[r2SCAN+rVV10] InBr₃ [#12]: lattice constant a = 6.729 Å, lattice constant b = 11.648 Å, lattice constant c = 6.683 Å, cell angle β = 109.16 degrees; vs experiment: a = 6.646, b = 11.641, c = 6.633 Å (diffraction, on the paper's own axes)
[HSE06] Pb₃Bi(PO₄)₃ [#9]: lattice constant a = 10.495 Å, lattice constant b = 14.817 Å, lattice constant c = 9.073 Å, cell angle β = 125.30 degrees
[r2SCAN+D3] α-MgH₂ [#136]: lattice constant a = 4.449 Å, lattice constant c = 2.983 Å; vs experiment: a = 4.517, c = 3.021 Å (rutile, 298 K)
[vdW-DF-cx] Tl₂TeBr₆ [#128]: lattice constant a = 7.252 Å, lattice constant c = 11.010 Å; vs experiment: a = 7.468, c = 10.682 Å (diffraction)